DFT results

Q: What does HSE06 hybrid DFT give for Mo2WCo3AlGe2 (Pm)?
A: The electronic DOS in a window of about ±0.2 eV centered on the Fermi energy is 0.534 states/eV per atom.

Task: estimate the HSE06 hybrid DFT result for orthorhombic Sr3As2 (tristrontium diarsenide) (Fdd2, No. 43) (remark: doubtful: it includes the strain energy of another functional's geometry).
Answer: formation enthalpy -1.16 eV per atom
As measured, Sr3As2 (phase not stated) has a formation enthalpy of -147.3 kcal/mol (298 K).

Task: estimate the HSE06+D3(BJ) result for triclinic C40H24S2 (P-1, No. 2) (at 3 GPa).
Answer: theoretical E_g 0.95 eV
In the lab, C40H24S2 (P-1) shows an optical gap of 1.81 eV (film, UV-vis absorption onset).

Task: estimate the GGA-PBEsol result for rhombohedral Au2Mg2SrSi2 (R-3m, No. 166).
Answer: cell volume per atom 20.2 Å3/atom